Relaxed structures from a DFT study of Co on Pb's site in PbZrO3 (Pbam)

They can include metastable forms and reference structures, such as a clean host or a free molecule. Learned potentials proposed many of the starting structures, and made any amorphous part.

A periodic cell (CoO96Pb31Zr32, charge +1, atomic moments summing to 1.9 μB), relaxed in r2SCAN:
160
Lattice="0 11.8259 -8.2202 0 -11.8259 -8.2202 -11.8314 0 -8.2202" pbc="T T T"
Zr -10.317 -1.41 -22.62
O -8.868 -0.014 -22.324
O -10.534 -1.873 -20.536
Pb -10.656 1.426 -20.515
O -10.26 4.048 -20.546
O -5.944 -0.009 -18.887
O -8.917 0.024 -18.703
Zr -10.315 -1.465 -18.493
Zr -7.462 1.458 -18.492
Zr -10.431 4.45 -18.492
O -11.646 2.793 -18.255
O -8.683 3.1 -18.283
O -6.097 -2.849 -18.236
O -5.737 2.796 -18.248
O -9.042 -3.041 -18.149
Co -11.457 -9.207 -16.44
O -10.435 -7.635 -16.44
O -7.662 -4.791 -16.44
Pb -10.041 -4.326 -16.438
Pb -7.164 -1.569 -16.439
O -10.676 -1.108 -16.44
O -4.776 -1.115 -16.44
O -7.123 1.138 -16.44
Pb -10.625 1.538 -16.441
Pb -4.709 1.507 -16.44
Pb -7.691 4.382 -16.441
O -10.082 4.733 -16.44
O -7.709 7.112 -16.44
Pb -10.117 7.502 -16.439
O -10.602 10.563 -16.44
O -3.142 -3.072 -14.662
O -9.039 -3.039 -14.731
O -11.59 -9.104 -14.621
O -6.093 -2.853 -14.647
O -11.642 2.79 -14.625
O -5.733 2.793 -14.632
O -8.679 3.103 -14.597
O -2.757 3.114 -14.569
O -8.61 -8.644 -14.53
O -9.124 8.711 -14.547
Zr -7.497 -10.355 -14.396
Zr -4.498 -7.378 -14.384
Zr -7.353 -4.457 -14.39
Zr -10.315 -1.465 -14.387
Zr -4.405 -1.479 -14.394
Zr -7.462 1.458 -14.389
Zr -4.528 4.431 -14.371
Zr -10.431 4.451 -14.389
Zr -7.366 7.364 -14.371
Zr -10.374 -7.341 -14.31
O -2.984 0.02 -14.312
Zr -1.556 1.451 -14.334
O -5.989 -5.969 -14.235
O -8.979 -5.865 -14.154
O -8.919 0.026 -14.177
O -5.967 5.883 -14.207
O -3.012 -5.894 -13.989
O -0.068 -0.062 -13.964
O -5.945 -0.011 -13.994
O -8.918 5.915 -14.036
O -3.014 5.92 -14.017
O -7.62 -4.103 -12.351
Pb -10.655 1.427 -12.367
Pb -1.812 4.447 -12.376
Pb -4.133 7.38 -12.355
Pb -10.057 7.45 -12.433
Pb -7.108 10.371 -12.361
Pb -4.782 -10.379 -12.316
O -7.212 -9.942 -12.331
O -4.359 -7.767 -12.337
Pb -7.676 -7.448 -12.335
Pb -1.812 -7.379 -12.286
Pb -4.133 -4.445 -12.299
O -1.649 -4.1 -12.32
O -10.534 -1.873 -12.343
O -4.577 -1.819 -12.337
Pb -7.109 -1.454 -12.296
Pb -1.177 -1.493 -12.335
Pb -4.782 1.447 -12.347
O -1.334 1.849 -12.332
O -7.213 1.884 -12.33
O -10.26 4.048 -12.334
O -4.361 4.06 -12.323
Pb -7.677 4.378 -12.327
O -7.62 7.724 -12.309
O -4.577 10.008 -12.323
Pb -10.058 -4.375 -12.224
O -5.934 0.018 -10.651
O -0.032 -0.022 -10.665
O -3.009 5.93 -10.671
O -8.916 -5.913 -10.624
O -3.013 -5.907 -10.642
O -8.866 -0.016 -10.557
O -5.965 -5.94 -10.453
O -8.978 5.961 -10.509
O -0.11 -6.018 -10.403
O -2.974 0.001 -10.41
Zr -10.374 4.484 -10.35
O -5.986 5.86 -10.425
O -0.042 5.893 -10.424
Zr -4.528 -7.396 -10.289
Zr -7.366 -4.463 -10.289
Zr -1.431 -4.457 -10.278
Zr -4.388 -1.461 -10.291
Zr -10.317 -1.409 -10.259
Zr -7.496 1.472 -10.265
Zr -1.55 1.467 -10.27
Zr -4.498 4.448 -10.276
Zr -7.353 7.37 -10.269
Zr -1.457 7.367 -10.274
Zr -4.405 10.347 -10.266
O -2.758 -8.713 -10.089
O -9.127 -3.117 -10.113
O -6.143 -2.816 -10.076
O -8.612 3.181 -10.13
O -3.164 -3.098 -10.035
O -0.173 -2.866 -9.994
O -11.591 2.723 -10.039
O -2.794 3.089 -10.028
O -3.147 8.75 -10.002
O -0.219 8.986 -10.021
O -5.768 2.848 -9.933
O -1.03 -10.411 -8.22
Pb -1.871 -7.297 -8.22
O -4.208 -7.071 -8.22
O -1.831 -4.775 -8.22
Pb -4.199 -4.342 -8.219
Pb -7.125 -1.562 -8.219
Pb -1.22 -1.54 -8.219
O -4.773 -1.192 -8.22
O -7.174 1.136 -8.22
O -1.19 1.138 -8.22
Pb -4.712 1.521 -8.22
Pb -7.486 4.297 -8.22
Pb -1.756 4.386 -8.22
O -4.156 4.798 -8.22
O -1.802 7.02 -8.22
Pb -4.2 7.449 -8.219
Pb -1.172 10.256 -8.218
O -5.766 2.847 -6.507
O -3.16 -3.095 -6.408
O -0.17 -2.869 -6.448
O -6.139 -2.818 -6.365
O -2.79 3.092 -6.409
O -0.215 8.983 -6.419
Zr -1.431 -4.457 -6.161
Zr -1.549 1.467 -6.17
Zr -1.458 7.367 -6.166
Zr -4.388 -1.462 -6.149
O -0.111 -6.02 -6.036
O -2.976 0.004 -6.031
O -0.046 5.89 -6.016
O -5.934 0.017 -5.79
O -0.034 -0.024 -5.775
O -1.648 -4.1 -4.12
Pb -1.177 -1.493 -4.102
O -1.334 1.85 -4.108
O -0.067 -0.061 -2.476
O -2.983 0.018 -2.128
Zr -1.556 1.451 -2.106

A periodic cell (CoO96Pb31Zr32, charge +3, atomic moments summing to 1.9 μB), relaxed in r2SCAN:
160
Lattice="0 11.8259 -8.2202 0 -11.8259 -8.2202 -11.8314 0 -8.2202" pbc="T T T"
O -9.029 0.147 -22.558
O -11.596 0.233 -22.373
O -10.568 -1.811 -20.57
O -10.248 3.73 -20.516
Pb -10.774 1.633 -20.002
O -9.201 0.367 -18.95
O -6.054 -0.076 -18.847
Zr -10.344 -1.491 -18.532
Zr -7.444 1.516 -18.527
Zr -10.436 -7.426 -18.436
Zr -10.365 4.521 -18.426
O -8.977 -2.959 -18.253
O -5.657 2.738 -18.347
O -8.594 3.189 -18.261
O -6.047 -2.879 -18.196
O -11.53 2.741 -18.245
Pb -7.581 -7.311 -16.562
Pb -10.092 -4.349 -16.477
O -10.606 -1.141 -16.482
O -7.147 1.165 -16.476
O -7.748 7.047 -16.463
Pb -10.087 7.514 -16.458
O -10.06 -7.011 -16.411
O -7.743 -4.812 -16.427
Pb -7.098 -1.539 -16.416
O -4.715 -1.103 -16.425
O -1.501 1.168 -16.396
Pb -4.701 1.507 -16.435
Pb -7.625 4.386 -16.363
O -10.08 4.783 -16.43
O -10.631 10.438 -16.442
Pb -10.624 1.491 -16.278
O -11.577 -9.097 -14.663
O -9.003 -9.094 -14.697
O -6.114 -2.838 -14.658
O -9.1 -3.158 -14.599
O -3.188 -3.123 -14.609
O -11.676 2.836 -14.571
O -5.746 2.816 -14.645
O -8.72 3.08 -14.632
O -9.009 8.765 -14.608
Co -10.304 -10.371 -14.546
O -0.287 -2.709 -14.528
O -2.714 3.135 -14.496
Zr -4.481 -7.376 -14.371
Zr -10.359 -7.337 -14.404
Zr -7.347 -4.448 -14.368
Zr -10.295 -1.461 -14.387
Zr -4.37 -1.46 -14.36
Zr -7.455 1.472 -14.39
Zr -1.575 1.467 -14.391
Zr -4.507 4.432 -14.367
Zr -10.416 4.456 -14.358
Zr -7.335 7.351 -14.378
Zr -10.327 10.251 -14.383
O -8.834 -0.044 -14.26
O -5.917 5.896 -14.321
O -5.873 -5.87 -14.225
O -11.805 5.962 -14.189
O -2.869 -0.076 -14.126
O -8.812 -6.093 -13.968
O -2.943 -5.908 -14.019
O -5.908 -0.001 -14.007
O -8.896 5.932 -14.013
O -2.994 5.94 -14.03
O -7.238 -9.959 -12.357
Pb -4.15 -4.451 -12.403
Pb -4.112 7.362 -12.373
O -4.298 -7.769 -12.33
Pb -10.047 -4.282 -12.271
O -7.55 -4.113 -12.334
O -1.66 -4.028 -12.318
O -4.58 -1.869 -12.324
O -10.53 -1.816 -12.344
Pb -1.23 -1.629 -12.304
Pb -7.116 -1.405 -12.344
Pb -4.816 1.49 -12.28
O -7.246 1.843 -12.332
O -1.151 1.876 -12.284
O -10.187 4.11 -12.316
O -4.355 4.139 -12.318
Pb -1.792 4.461 -12.326
Pb -10.08 7.241 -12.319
O -7.464 7.709 -12.326
O -4.648 9.997 -12.333
Pb -7.046 10.303 -12.334
Pb -1.767 -7.48 -12.246
Pb -7.558 -7.326 -12.183
Pb -10.735 1.57 -12.246
Pb -7.722 4.386 -12.247
Pb -4.613 -10.35 -12.116
O -8.917 -5.931 -10.724
O -5.947 -0.011 -10.687
O -0.039 0.051 -10.675
O -2.988 -5.883 -10.643
O -8.947 5.985 -10.62
O -3.037 5.975 -10.643
O -6.01 -6.001 -10.452
O -8.869 0 -10.49
O -0.031 5.867 -10.475
O -0.015 -5.917 -10.443
O -3.032 0.036 -10.414
Zr -4.47 -7.361 -10.27
Zr -1.447 -4.469 -10.264
Zr -7.342 -4.426 -10.272
Zr -4.411 -1.505 -10.277
Zr -4.5 4.459 -10.268
O -6.067 5.785 -10.258
Zr -7.352 7.398 -10.289
Zr -1.435 7.376 -10.287
Zr -4.385 10.355 -10.263
Zr -1.487 -10.361 -10.178
Zr -10.301 -1.409 -10.249
Zr -7.485 1.468 -10.243
Zr -1.646 1.451 -10.21
O -11.698 2.835 -10.248
O -2.739 -8.686 -10.129
O -9.111 -3.143 -10.145
O -0.191 -2.769 -10.099
O -5.69 2.78 -10.05
O -2.744 3.14 -10.071
O -8.606 3.208 -10.122
O -0.197 8.978 -10.119
O -3.107 -3.048 -9.969
O -6.095 -2.852 -10.006
O -3.094 8.805 -10.007
Pb -4.692 1.511 -8.263
Pb -1.209 10.285 -8.295
Pb -1.75 -7.448 -8.215
O -4.11 -7.135 -8.223
O -1.754 -4.83 -8.218
Pb -4.17 -4.379 -8.184
Pb -7.112 -1.516 -8.176
O -4.759 -1.118 -8.226
O -7.058 1.107 -8.243
O -1.209 1.184 -8.231
Pb -1.759 4.395 -8.164
O -4.114 4.775 -8.21
O -1.742 7.066 -8.217
Pb -4.191 7.453 -8.229
Pb -1.219 -1.536 -8.144
O -3.115 -3.077 -6.451
O -6.064 -2.881 -6.45
O -0.159 -2.874 -6.461
O -5.824 2.9 -6.479
O -2.799 3.092 -6.411
Zr -1.408 -4.47 -6.162
Zr -4.388 -1.48 -6.172
Zr -7.294 1.485 -6.15
Zr -1.446 7.358 -6.163
Zr -1.578 1.453 -6.137
O -0.041 -6.018 -5.966
O -3.011 0.004 -6.042
O -6.04 -0.108 -5.855
O -0.03 -0.034 -5.912
O -1.663 -4.089 -4.131
Pb -1.157 -1.47 -4.079
O -1.391 1.764 -4.121
O -0.085 -0.075 -2.384
O -3.104 0.116 -2.279

A periodic cell (CoO96Pb31Zr32, charge -1, atomic moments summing to 2 μB), relaxed in r2SCAN:
160
Lattice="0 11.8259 -8.2202 0 -11.8259 -8.2202 -11.8314 0 -8.2202" pbc="T T T"
O -8.87 -0.014 -22.381
Pb -10.698 1.47 -20.566
O -10.511 -1.856 -20.546
O -10.222 4.06 -20.542
O -5.949 -0.03 -18.873
O -8.895 -0.003 -18.646
Zr -10.397 -7.384 -18.503
Zr -10.312 -1.47 -18.504
Zr -7.466 1.458 -18.499
Zr -10.426 4.443 -18.495
O -5.73 2.786 -18.272
O -9.067 -3.088 -18.212
O -6.113 -2.851 -18.229
O -11.649 2.801 -18.249
O -8.693 3.087 -18.247
Co -11.482 -9.199 -16.441
Pb -7.639 -7.457 -16.442
O -10.029 -7.149 -16.441
O -7.717 -4.829 -16.441
Pb -10.095 -4.368 -16.44
Pb -7.142 -1.538 -16.44
O -10.677 -1.15 -16.441
O -4.744 -1.136 -16.441
O -7.098 1.138 -16.441
O -1.276 1.134 -16.44
Pb -10.634 1.521 -16.441
Pb -4.709 1.529 -16.441
Pb -7.689 4.383 -16.441
O -10.071 4.756 -16.441
O -7.713 7.067 -16.441
Pb -10.111 7.514 -16.44
O -10.64 10.531 -16.441
O -9.064 -3.085 -14.67
O -6.11 -2.853 -14.653
O -3.165 -3.099 -14.635
O -0.215 -2.842 -14.592
O -11.646 2.799 -14.633
O -5.728 2.785 -14.61
O -8.691 3.089 -14.634
O -2.755 3.107 -14.594
O -9.087 8.73 -14.601
O -11.622 -9.06 -14.534
O -8.613 -8.66 -14.529
Zr -7.487 -10.363 -14.395
Zr -10.397 -7.384 -14.379
Zr -4.506 -7.389 -14.386
Zr -7.362 -4.456 -14.383
Zr -10.312 -1.47 -14.377
Zr -4.398 -1.473 -14.379
Zr -1.538 1.435 -14.405
Zr -7.466 1.458 -14.383
Zr -10.426 4.443 -14.387
Zr -4.524 4.436 -14.383
Zr -7.362 7.366 -14.38
Zr -10.309 10.402 -14.398
O -5.972 -5.959 -14.235
O -8.895 -0.003 -14.236
O -2.985 -0.005 -14.203
O -5.949 5.896 -14.215
O -8.927 -5.886 -13.993
O -3.003 -5.913 -14.009
O -0.058 -0.058 -13.971
O -5.949 -0.031 -14.009
O -8.905 5.918 -14.014
O -3.003 5.918 -14.043
Pb -7.729 -7.416 -12.362
Pb -1.825 4.387 -12.363
Pb -10.051 7.395 -12.374
Pb -4.781 -10.357 -12.349
O -7.248 -10 -12.329
O -4.3 -7.764 -12.333
Pb -1.825 -7.439 -12.3
Pb -4.131 -4.462 -12.321
Pb -10.051 -4.43 -12.286
O -7.57 -4.073 -12.335
O -1.665 -4.107 -12.324
O -10.511 -1.856 -12.336
O -4.613 -1.857 -12.328
Pb -1.171 -1.488 -12.341
Pb -7.111 -1.448 -12.319
Pb -10.698 1.47 -12.316
Pb -4.781 1.468 -12.313
O -7.248 1.826 -12.333
O -1.343 1.834 -12.323
O -10.222 4.061 -12.339
O -4.3 4.063 -12.329
Pb -7.73 4.409 -12.301
Pb -4.131 7.364 -12.338
O -7.57 7.753 -12.326
O -4.613 9.969 -12.333
Pb -7.11 10.377 -12.341
O -5.948 -0.018 -10.652
O -0.027 -0.021 -10.651
O -8.926 5.939 -10.669
O -3.002 5.912 -10.652
O -8.904 -5.91 -10.647
O -3.001 -5.909 -10.62
O -8.868 -0.017 -10.502
O -0.043 -5.962 -10.392
O -5.948 -5.928 -10.446
O -2.994 0.007 -10.418
O -5.971 5.868 -10.426
O -0.034 5.889 -10.425
Zr -1.539 -10.39 -10.256
Zr -4.524 -7.39 -10.278
Zr -7.362 -4.46 -10.281
Zr -1.432 -4.463 -10.28
Zr -4.399 -1.473 -10.284
Zr -10.309 -1.424 -10.263
Zr -7.488 1.463 -10.267
Zr -1.549 1.453 -10.278
Zr -4.506 4.437 -10.276
Zr -7.362 7.37 -10.278
Zr -1.447 7.361 -10.279
Zr -4.399 10.353 -10.282
O -2.756 -8.721 -10.066
O -9.089 -3.098 -10.061
O -11.624 2.767 -10.128
O -5.708 2.778 -10.058
O -8.615 3.164 -10.133
O -0.218 8.986 -10.069
O -3.166 -3.095 -10.034
O -6.122 -2.835 -10.015
O -0.193 -2.845 -10.028
O -2.77 3.094 -10.036
O -3.169 8.724 -10.028
Pb -1.802 -7.383 -8.22
O -4.251 -7.115 -8.221
O -1.791 -4.718 -8.221
Pb -4.182 -4.369 -8.219
Pb -7.132 -1.556 -8.22
Pb -1.222 -1.557 -8.22
O -4.757 -1.143 -8.221
O -1.195 1.128 -8.22
O -7.119 1.167 -8.221
Pb -4.712 1.515 -8.221
Pb -1.751 4.369 -8.221
O -4.16 4.746 -8.221
O -1.798 7.034 -8.22
Pb -4.186 7.452 -8.22
Pb -1.187 10.287 -8.219
O -3.162 -3.092 -6.409
O -6.118 -2.837 -6.427
O -0.19 -2.847 -6.413
O -5.705 2.776 -6.383
O -2.767 3.096 -6.404
Zr -1.431 -4.463 -6.161
Zr -4.398 -1.472 -6.156
Zr -1.548 1.453 -6.163
Zr -1.447 7.362 -6.162
O -0.043 -5.964 -6.05
O -2.994 0.008 -6.023
O -0.035 5.887 -6.016
O -5.949 -0.019 -5.79
O -0.027 -0.022 -5.79
O -1.665 -4.107 -4.117
Pb -1.171 -1.487 -4.098
O -1.344 1.833 -4.118
O -0.057 -0.057 -2.47
O -2.983 -0.007 -2.237

A periodic cell (CoO96Pb31Zr32, charge -3), relaxed in r2SCAN:
160
Lattice="0 11.8259 -8.2202 0 -11.8259 -8.2202 -11.8314 0 -8.2202" pbc="T T T"
O -8.882 0.039 -22.415
O -10.462 -1.822 -20.555
Pb -10.665 1.527 -20.645
O -10.237 4.084 -20.603
O -5.953 -0.031 -18.866
O -8.863 0.015 -18.621
Zr -10.289 -1.445 -18.519
Zr -7.454 1.487 -18.514
Zr -10.412 4.445 -18.541
O -5.661 2.742 -18.406
Zr -10.38 -7.455 -18.271
O -9.017 -3.053 -18.257
O -8.675 3.117 -18.287
O -6.069 -2.828 -18.22
O -11.627 2.817 -18.237
Co -11.726 -9.185 -16.44
Pb -7.457 -7.347 -16.441
O -9.686 -6.704 -16.44
O -7.623 -4.711 -16.44
Pb -10.069 -4.319 -16.439
Pb -7.095 -1.542 -16.439
O -10.653 -1.171 -16.44
O -4.705 -1.092 -16.44
O -1.269 1.028 -16.44
O -7.062 1.259 -16.44
Pb -10.627 1.548 -16.441
Pb -4.702 1.607 -16.44
Pb -7.708 4.41 -16.441
O -10.06 4.742 -16.44
O -7.698 7.007 -16.44
Pb -10.076 7.504 -16.44
O -10.653 10.56 -16.44
O -6.066 -2.83 -14.662
O -9.017 8.782 -14.677
O -8.567 -8.621 -14.602
Zr -10.38 -7.455 -14.61
O -9.015 -3.051 -14.624
O -3.125 -3.061 -14.63
O -0.177 -2.842 -14.573
O -11.626 2.816 -14.643
O -8.675 3.118 -14.593
O -11.568 -9.132 -14.533
O -5.661 2.742 -14.475
O -2.731 3.135 -14.511
Zr -7.451 -10.351 -14.412
Zr -4.466 -7.367 -14.379
Zr -7.33 -4.423 -14.374
Zr -10.288 -1.445 -14.361
Zr -4.365 -1.441 -14.376
Zr -7.454 1.487 -14.367
Zr -1.499 1.472 -14.436
Zr -4.502 4.473 -14.396
Zr -7.341 7.382 -14.376
Zr -10.284 10.405 -14.401
O -5.965 -5.961 -14.26
O -8.863 0.015 -14.26
Zr -10.412 4.446 -14.339
O -2.993 0.041 -14.166
O -5.937 5.911 -14.17
O -3.01 5.964 -14.083
O -2.999 -5.873 -14.036
O -8.896 -5.849 -13.966
O -0.057 -0.064 -13.962
O -5.953 -0.031 -14.014
O -8.913 5.954 -13.992
Pb -7.774 -7.388 -12.433
Pb -10.038 -4.493 -12.375
Pb -4.744 1.539 -12.385
Pb -1.801 4.341 -12.392
Pb -4.098 7.402 -12.372
Pb -4.745 -10.286 -12.277
O -7.266 -10.019 -12.35
O -4.254 -7.746 -12.346
Pb -1.801 -7.485 -12.268
Pb -4.099 -4.424 -12.287
O -1.637 -4.117 -12.319
O -7.532 -4.038 -12.322
O -10.462 -1.823 -12.325
O -4.615 -1.838 -12.329
Pb -1.137 -1.468 -12.35
Pb -7.093 -1.406 -12.338
O -7.266 1.807 -12.311
O -1.311 1.86 -12.314
O -10.237 4.085 -12.277
O -4.254 4.08 -12.314
Pb -10.038 7.334 -12.285
O -7.533 7.788 -12.339
O -4.616 9.988 -12.331
Pb -7.093 10.419 -12.321
Pb -10.665 1.527 -12.235
Pb -7.774 4.438 -12.227
O -8.912 -5.874 -10.669
O -8.896 5.977 -10.694
O -3.01 -5.862 -10.578
O -5.962 -0.037 -10.629
O -0.012 -0.014 -10.645
O -2.998 5.951 -10.624
O -5.938 -5.915 -10.491
O -8.88 0.036 -10.468
O -2.978 0.03 -10.419
O -5.966 5.866 -10.4
O -0.022 5.887 -10.416
Zr -4.502 -7.353 -10.265
O -0.012 -5.97 -10.283
Zr -1.391 -4.466 -10.278
Zr -7.342 -4.444 -10.285
Zr -10.284 -1.421 -10.259
Zr -4.386 -1.441 -10.289
Zr -1.516 1.453 -10.279
Zr -4.467 4.459 -10.281
Zr -7.331 7.403 -10.286
Zr -1.421 7.368 -10.285
Zr -4.365 10.385 -10.283
Zr -1.498 -10.354 -10.224
Zr -7.451 1.475 -10.249
O -2.73 -8.691 -10.15
O -3.155 -3.071 -10.08
O -0.157 -2.83 -10.089
O -11.568 2.694 -10.128
O -5.673 2.788 -10.052
O -8.568 3.204 -10.059
O -0.18 8.985 -10.087
O -9.02 -3.046 -9.985
O -6.064 -2.865 -9.961
O -2.728 3.116 -10.043
O -3.128 8.763 -10.032
Pb -1.618 -7.39 -8.221
O -4.473 -7.282 -8.22
O -1.715 -4.456 -8.22
Pb -4.124 -4.298 -8.219
Pb -7.113 -1.554 -8.219
Pb -1.183 -1.625 -8.22
O -4.7 -1.128 -8.22
O -7.058 1.156 -8.22
O -1.174 1.157 -8.22
Pb -4.664 1.533 -8.22
Pb -1.71 4.378 -8.22
O -4.128 4.751 -8.22
O -1.765 7.065 -8.22
Pb -4.146 7.464 -8.219
Pb -1.165 10.289 -8.22
O -6.062 -2.867 -6.48
O -3.154 -3.07 -6.36
O -0.155 -2.831 -6.351
O -5.67 2.787 -6.386
O -2.725 3.118 -6.397
O -0.009 -5.969 -6.157
Zr -1.391 -4.466 -6.162
Zr -4.386 -1.441 -6.151
Zr -1.515 1.453 -6.161
Zr -1.421 7.368 -6.154
O -2.978 0.03 -6.021
O -0.023 5.886 -6.023
O -5.963 -0.038 -5.812
O -0.012 -0.015 -5.795
O -1.637 -4.118 -4.121
Pb -1.136 -1.468 -4.089
O -1.311 1.86 -4.126
O -0.056 -0.063 -2.479
O -2.991 0.039 -2.272

A periodic cell (CoO96Pb31Zr32, charge -2, atomic moments summing to 1.1 μB), relaxed in r2SCAN:
160
Lattice="0 11.8259 -8.2202 0 -11.8259 -8.2202 -11.8314 0 -8.2202" pbc="T T T"
O -8.878 0.018 -22.388
Pb -10.66 1.491 -20.622
O -10.226 4.084 -20.559
O -10.47 -1.84 -20.548
O -5.959 -0.047 -18.864
O -8.87 0.003 -18.627
Zr -10.39 -7.403 -18.45
Zr -10.295 -1.46 -18.508
Zr -7.455 1.474 -18.502
Zr -10.414 4.446 -18.505
O -5.666 2.74 -18.385
O -8.667 3.116 -18.277
O -9.032 -3.069 -18.21
O -6.076 -2.862 -18.198
O -11.636 2.816 -18.229
Co -11.666 -9.231 -16.441
Pb -7.578 -7.418 -16.441
O -9.906 -7.008 -16.441
O -7.691 -4.82 -16.44
Pb -10.077 -4.367 -16.44
Pb -7.105 -1.537 -16.44
O -10.664 -1.162 -16.44
O -4.71 -1.097 -16.44
O -1.3 1.086 -16.44
O -7.067 1.233 -16.44
Pb -10.628 1.523 -16.441
Pb -4.684 1.598 -16.44
Pb -7.671 4.406 -16.441
O -10.048 4.758 -16.441
O -7.694 7.033 -16.44
Pb -10.088 7.5 -16.44
O -10.637 10.558 -16.441
O -9.029 -3.067 -14.672
O -6.072 -2.864 -14.684
O -11.634 2.815 -14.651
O -3.137 -3.071 -14.64
O -0.187 -2.844 -14.59
O -8.666 3.117 -14.603
O -2.719 3.139 -14.557
O -9.052 8.747 -14.625
O -11.537 -9.127 -14.49
O -8.59 -8.643 -14.548
O -5.666 2.74 -14.496
Zr -7.464 -10.353 -14.401
Zr -10.39 -7.403 -14.431
Zr -4.49 -7.376 -14.387
Zr -7.348 -4.44 -14.381
Zr -10.294 -1.46 -14.372
Zr -4.372 -1.446 -14.379
Zr -7.455 1.474 -14.379
Zr -1.499 1.469 -14.413
Zr -10.414 4.446 -14.376
Zr -4.502 4.463 -14.396
Zr -7.34 7.375 -14.378
Zr -10.292 10.402 -14.401
O -8.87 0.004 -14.254
O -5.974 -5.965 -14.233
O -2.982 0.031 -14.179
O -5.96 5.884 -14.171
O -3.026 5.96 -14.063
O -8.928 -5.868 -13.979
O -3.005 -5.887 -14.029
O -0.053 -0.067 -13.961
O -5.96 -0.048 -14.017
O -8.907 5.941 -14.008
Pb -7.729 -7.396 -12.375
Pb -4.755 1.524 -12.373
Pb -1.819 4.366 -12.36
Pb -10.033 7.388 -12.363
Pb -4.756 -10.301 -12.29
O -7.251 -10.014 -12.337
O -4.264 -7.762 -12.345
Pb -1.818 -7.461 -12.301
Pb -10.033 -4.438 -12.297
Pb -4.118 -4.441 -12.32
O -7.556 -4.059 -12.333
O -1.653 -4.108 -12.327
O -10.471 -1.841 -12.332
O -4.609 -1.847 -12.333
Pb -1.151 -1.47 -12.338
Pb -7.1 -1.415 -12.325
Pb -10.66 1.492 -12.259
O -7.251 1.813 -12.324
O -1.332 1.851 -12.312
O -10.227 4.085 -12.321
O -4.264 4.064 -12.315
Pb -7.729 4.43 -12.286
Pb -4.118 7.385 -12.339
O -7.556 7.767 -12.328
O -4.609 9.979 -12.328
Pb -7.099 10.411 -12.334
O -8.906 -5.886 -10.653
O -8.927 5.957 -10.682
O -3.026 -5.866 -10.599
O -5.963 -0.04 -10.635
O -0.015 -0.022 -10.649
O -3.004 5.938 -10.632
O -5.96 -5.941 -10.491
O -8.875 0.015 -10.495
O -2.977 0.016 -10.415
O -5.974 5.863 -10.426
O -0.02 5.894 -10.414
Zr -4.502 -7.363 -10.265
O -0.056 -5.987 -10.334
Zr -7.341 -4.451 -10.283
Zr -1.417 -4.457 -10.285
Zr -10.292 -1.424 -10.26
Zr -4.389 -1.449 -10.293
Zr -7.464 1.474 -10.261
Zr -1.524 1.452 -10.276
Zr -4.49 4.449 -10.274
Zr -7.349 7.386 -10.28
Zr -1.43 7.367 -10.278
Zr -4.372 10.38 -10.281
Zr -1.499 -10.357 -10.247
O -11.538 2.7 -10.173
O -2.72 -8.687 -10.103
O -3.156 -3.074 -10.056
O -0.163 -2.844 -10.07
O -5.688 2.782 -10.052
O -8.592 3.181 -10.113
O -0.19 8.983 -10.071
O -9.056 -3.082 -10.037
O -6.081 -2.859 -9.986
O -2.744 3.107 -10.037
O -3.14 8.752 -10.023
Pb -1.656 -7.386 -8.22
O -4.458 -7.244 -8.22
O -1.727 -4.529 -8.22
Pb -4.132 -4.317 -8.219
Pb -1.199 -1.61 -8.22
Pb -7.102 -1.546 -8.219
O -4.727 -1.137 -8.22
O -1.175 1.137 -8.22
O -7.09 1.161 -8.22
Pb -4.683 1.527 -8.221
Pb -1.731 4.375 -8.221
O -4.149 4.745 -8.22
O -1.777 7.056 -8.22
Pb -4.168 7.47 -8.22
Pb -1.172 10.286 -8.22
O -6.078 -2.861 -6.456
O -3.153 -3.072 -6.385
O -0.16 -2.845 -6.371
O -5.684 2.779 -6.386
O -2.741 3.11 -6.403
Zr -1.416 -4.458 -6.155
Zr -1.523 1.451 -6.164
Zr -1.43 7.367 -6.162
O -0.055 -5.988 -6.107
Zr -4.389 -1.449 -6.147
O -2.978 0.018 -6.026
O -0.021 5.893 -6.027
O -5.964 -0.042 -5.806
O -0.016 -0.023 -5.792
O -1.653 -4.109 -4.114
Pb -1.151 -1.47 -4.101
O -1.333 1.85 -4.129
O -0.052 -0.066 -2.48
O -2.98 0.029 -2.259
